Computed values

Sn2P2Te5 (P-3m1) was studied in r2SCAN+rVV10, where its ΔE_f equals 0.0 eV per atom.

Within DFT-LDA, Sn5Si2C (#156) is found to have an electronic density of states near the Fermi level (within about 0.2 eV) of 0.244 states/eV per atom.

Within DFT (PBEsol), BaLa2TiO6 (#146) is found to have an average volume per atom of 16 Å³ per atom.

Within HSE06 hybrid DFT, Zr4C3O (#65) is found to have an electronic density of states near the Fermi level (within about 0.2 eV) of 0.198 states/eV per atom.

Within r2SCAN+D3(BJ), nickel diselenide (#164) is found to have an average volume per atom of 18 Å³ per atom. As measured, NiSe2 (Pa-3) has a volume of 17.67 Å³/atom (diffraction).

Within HSE06 hybrid DFT, gamma-TaNO ((100) in-plane biaxial strain of -2.4%) is found to have a theoretical VBM–CBM gap of 3.4 eV. Experimentally, unstrained TaNO (C2/m) has an optical gap of 2.15 eV (roughly, at an unstated temperature).

MoPt (#11) was studied in r2SCAN meta-GGA, where its density equals 15.74 g cm⁻³, its mean nearest-neighbour distance equals 2.714 Å, its a-axis lattice constant equals 2.714 Å, its cell parameter along the b axis equals 3.981 Å, its c equals 5.684 Å and its lattice angle β of the conventional cell equals 90.00 degrees. Experimentally, MoPt (phase not stated) has a density of 15.7 g/cm³ (approximate).

Within SCAN+rVV10, ordered Cs1.5Li1.5Bi (#166) is found to have a harmonic average of the effective mass of holes over crystal directions of 1.212 m_e.